Calculated properties

HISS+SOC run on ordered GaP0.25As0.5Sb0.25 [R3m] finished: volume = 23.2 Å³/atom
PET-OMat-S (machine-learned potential) run on Fe2NiZnC (iron nickel zinc carbide) [P4/mmm] finished: volume = 10.6 Å³/atom
rVV10 run on Mg2Al2S3Te2 [P-3m1] finished: volume = 24.6 Å³/atom
DFT (LDA) run on MgCd2S3 (magnesium cadmium sulfide) [P-3m1] finished: volume = 18.5 Å³/atom
DFT-PBEsol run on LiAgZnSiSe3Te [P1] finished: volume = 24.0 Å³/atom
rigid-ion Morse (force field) run on Mg3Zn4O7 [R3m], +3% biaxial strain in the (0001) plane finished: volume = 12.2 Å³/atom
DFT-PBEsol run on PVO4 [I41/amd] finished: volume = 9.7 Å³/atom [lab value: PVO4 (Cmcm): volume = 10.65 Å³/atom (diffraction)]
DFT-HSE06 run on Cs2FeCdC6N6 [Fm-3m] finished: volume = 19.6 Å³/atom
PET-OMat-S+D3(BJ) (machine-learned potential) run on ScIn2N3 (scandium indium nitride) [P-3m1] finished: volume = 12.2 Å³/atom
SCAN run on ordered Ga0.5Al0.5As0.5Sb0.5 [Pmm2] finished: volume = 25.7 Å³/atom
PET-MAD-S 1.6 (machine-learned potential) run on Ca2AsF [Pmmn] finished: volume = 22.4 Å³/atom
DFT-r2SCAN run on Y2O2Te [I4/mmm], +1.6% uniaxial strain along [100] finished: volume = 19.4 Å³/atom
DFT-HSE06 run on CoIrGe2 (cobalt iridium germanide) [Pmc2_1] finished: volume = 13.8 Å³/atom
DFT-PBEsol run on Zn2SnTe2Se2 [P2], at 2 GPa finished: volume = 26.6 Å³/atom
PET-OMAD-S (machine-learned potential) run on intermetallic RuRh3Pt4 [P4/mmm] finished: volume = 14.5 Å³/atom
PET-OMAD-S (machine-learned potential) run on W4ZnGeC2 [P-6m2] finished: volume = 13.2 Å³/atom